DFT results

- ZnTe (P6422), +2.25% uniaxial strain along [0001]: HSE06 theoretical band gap 1.36 eV; vs measured: unstrained ZnTe (zincblende, F-43m): band gap 2.3 eV
- Sr2Nb2O7 (C2/m): HSE06 theoretical band gap 5.60 eV; vs measured: Sr2Nb2O7 (phase not stated): band gap 3.9 eV (indirect, with tail to 3.4 eV, photoelectrolysis quantum efficiency)
- Cd₂O₅Zn₃ (R3m): HSE06 theoretical band gap 1.49 eV; vs measured: Cd0.4Zn0.6O (alloy, wurtzite, P63mc): optical gap 2.95 eV (direct, electrodeposited polycrystalline film, optical transmission)
- thortveitite-type Ge₂O₇Sc₂, (100) biaxial strain, ε = -1.5%: AM05 theoretical band gap 4.55 eV
- AuSbS2 (Pm): HSE06+D3 theoretical band gap 1.47 eV
- GeMg₂SiSr₂ (P4mm): WC theoretical band gap 0.00 eV
- In₅P₄Sb (I-4): BEEF-vdW theoretical band gap 0.37 eV
- LuScSi2O7 (C2): PBEsol theoretical band gap 4.70 eV
- Al₃AsInP₃ (Pmm2): r2SCAN+D4 theoretical band gap 1.70 eV
- Ga₂MnSn₆ (P-62m): HSE06 (remark: not the ground state) theoretical band gap 0.00 eV
- Cd₂MgTe₅Zn₂ (R3m): r2SCAN0 theoretical band gap 2.83 eV
- Ga₇P₄Sb₃ (R3m), constrained to the Ga₇P₄As₃ lattice: LDA theoretical band gap 0.00 eV
- GeSe₄Sr₂ (Ama2), (001) biaxial strain, ε = -2.25%: r2SCAN theoretical band gap 2.04 eV; vs measured: unstrained GeSe4Sr2 (Ama2): band gap 2.0 eV (optical)
- Rh₅Sc (Cmmm): HSE06 theoretical band gap 0.00 eV
- AsLaZn (P6₃/mmc): optB88-vdW theoretical band gap 0.00 eV
- InGa5P4As2 (P3m1), on the lattice of InAl5P4As2: GW (G₀W₀@PBEsol) theoretical band gap 1.07 eV